Computed values

At the SOGGA level, Ba3In2As2P2 [Cm] (+1.5% biaxial strain parallel to (001)) (remark: doubtful: it relaxed to a cell whose proportions differ from the given one's by over 8%) shows a volume per atom of 30 A^3/atom.

According to GGA-PBEsol, CoGaGe [P4/nmm] (+2.4% biaxial strain in the (001) plane) has a volume per atom of 14 A^3/atom.

At the PET-OMat-S+D3(BJ) (machine-learned potential) level, Sb2O3 [P21/m] (external pressure of 2 GPa) shows a volume per atom of 16 A^3/atom. When Sb2O3 (Fd-3m) at ambient pressure is measured, the volume is 17.10 Å³/atom (diffraction).

At the GGA-PBEsol level, TaNbO5 [Pmc21] shows a volume per atom of 17 A^3/atom.